{"compound": "SnAl3Co4", "space_group": "P4/mmm, No. 123", "system": "using the Co4Al3Ge cell parameters", "method": "r2SCAN", "magnetic moment per atom [μ_B/atom]": 0.20}
{"compound": "Ni3CoFe2", "space_group": "P2/m, No. 10", "method": "LDA", "magnetic moment per atom [μ_B/atom]": 1.41}
{"compound": "EuMg2Au", "space_group": "Cmcm", "method": "PBEsol+U", "magnetic moment per atom [μ_B/atom]": 1.81}
{"compound": "Gd2AsN", "space_group": "P4/mmm", "method": "PBEsol+SOC", "magnetic moment per atom [μ_B/atom]": 3.47}
{"compound": "MoCs2Br6", "space_group": "Fm-3m, No. 225", "method": "SCAN", "magnetic moment per atom [μ_B/atom]": 0.22}
{"compound": "BiMn2", "space_group": "P4/nmm, No. 129", "method": "WC", "remark": "not the ground state", "magnetic moment per atom [μ_B/atom]": 2.40}
{"compound": "Fe3SnGe2", "space_group": "P6/mmm, No. 191", "method": "LDA (VWN)", "magnetic moment per atom [μ_B/atom]": 0.62}
{"compound": "Mn3Mo2Si", "space_group": "R-3m, No. 166", "system": "using the Nb2Mn3Si cell parameters", "method": "PBEsol", "magnetic moment per atom [μ_B/atom]": 0.70}
{"compound": "GaAu2Mn", "space_group": "Fm-3m, No. 225", "method": "LDA", "magnetic moment per atom [μ_B/atom]": 0.97}
{"compound": "CuSrLiF6", "space_group": "P312, No. 149", "system": "uniaxially strained by +0.75% along [1-100]", "method": "HSE06", "magnetic moment per atom [μ_B/atom]": 0.22}
{"compound": "L12 MnNi3", "space_group": "Pm-3m", "system": "+2% uniaxial strain along [110], other dimensions held", "method": "LDA (VWN)", "magnetic moment per atom [μ_B/atom]": 1.12, "observed": "unstrained MnNi3 (Pm-3m): saturation moment per atom 1.015 μB (ordered, annealed 3 weeks at 470 C, extrapolated to infinite field and 0 K, specific magnetization)"}
{"compound": "Ni2MnPt6Fe3", "space_group": "C2/m, No. 12", "method": "optB86b-vdW", "remark": "not the ground state", "magnetic moment per atom [μ_B/atom]": 1.31}
{"compound": "ZnMn3S2Te2", "space_group": "R3m, No. 160", "method": "HSE06", "remark": "not the ground state", "magnetic moment per atom [μ_B/atom]": 1.88}
{"compound": "full-Heusler GaMnCo2", "system": "biaxial ε∥ = +2%, (111) plane", "method": "WC", "magnetic moment per atom [μ_B/atom]": 1.03, "observed": "unstrained GaMnCo2 (Fm-3m): saturation moment per atom 1.035 μB (5 K, magnetometry)"}
{"compound": "Co5Ta", "space_group": "Cmmm, No. 65", "method": "WC", "magnetic moment per atom [μ_B/atom]": 0.83}
{"compound": "RuRb2ClBr5", "space_group": "I4mm, No. 107", "method": "PBEsol", "magnetic moment per atom [μ_B/atom]": 0.22}
{"compound": "TiZr2VN4", "space_group": "Cmmm, No. 65", "method": "mTASK", "remark": "doubtful", "magnetic moment per atom [μ_B/atom]": 0.19}
{"compound": "L21 InCo2Fe", "method": "LDA", "magnetic moment per atom [μ_B/atom]": 1.26}
{"compound": "PdCo2Fe", "space_group": "P4mm, No. 99", "method": "AM05+SOC", "magnetic moment per atom [μ_B/atom]": 1.59}
{"compound": "NbV2ZrN4", "space_group": "P4/mmm, No. 123", "method": "PBEsol", "remark": "not the ground state", "magnetic moment per atom [μ_B/atom]": 0.11}
{"compound": "BiNiSc", "space_group": "F-43m, No. 216", "system": "using the YNiBi cell parameters", "method": "HSE06", "magnetic moment per atom [μ_B/atom]": 0.00}
{"compound": "Ti3Mg2", "space_group": "R-3m", "system": "-2.4% biaxial strain in the (0001) plane", "method": "r2SCAN-L", "magnetic moment per atom [μ_B/atom]": 0.39}
{"compound": "L12-ordered Pt3Co", "method": "r2SCAN+SOC", "remark": "doubtful: the run may have ended in a false, metastable or unconverged electronic or spin state", "magnetic moment per atom [μ_B/atom]": 0.81, "observed": "saturation moment per atom 0.7 μB"}
{"compound": "InAl3Mn2", "space_group": "Fmmm, No. 69", "method": "r2SCAN", "magnetic moment per atom [μ_B/atom]": 0.73}